Computed values

Task: estimate the r²SCAN result for tetragonal Zr₄IrGa in I422, No. 97.
Answer: calculated energy band gap 0.00 eV

Task: estimate the r2SCAN+rVV10 result for tetragonal TiPd₃ in I4/mmm, No. 139.
Answer: average volume per atom 14.7 Å^3/atom
In the lab, TiPd3 (Pm-3m) shows a volume of 13.94 Å³/atom (diffraction).

Q: What does mBEEF give for monoclinic Zr₂InN in P2₁/m, No. 11?
A: The density of states within about 0.4 eV of the Fermi energy is 0.511 states/eV per atom.

Task: estimate the r2SCAN+D3(BJ) result for Ti substituting for Mo in V3Mo in Fm-3m (1 in 8).
Answer: energy of substitution 0.51 eV

Task: estimate the HSE result for orthorhombic Lu₃In₅ in Cmmm, No. 65.
Answer: calculated energy band gap 0.00 eV

Q: What does r2SCAN+rVV10 give for V_O× (site 4 of 4) in monoclinic Co₂P₂O₇ in P2₁/c, No. 14 (44-atom supercell) (remark: not the ground state)?
A: The calculated largest gap near EF is 1.539 eV and the calculated highest occupied to lowest unoccupied eigenvalue gap is 1.539 eV.

Task: estimate the PBEsol+DMFT result for V_Ni× in tetragonal Sc₃Pd₂Ni in P4/mmm, No. 123 (24-atom supercell).
Answer: maximum dynamically screened moment of a d shell in the paramagnetic state 0.075 μB and highest instantaneous on-site magnetic moment of the d electrons 1.034 μB

Task: estimate the r²SCAN result for Sr4SbBr5 in C2/m.
Answer: average volume per atom 38.7 Å^3/atom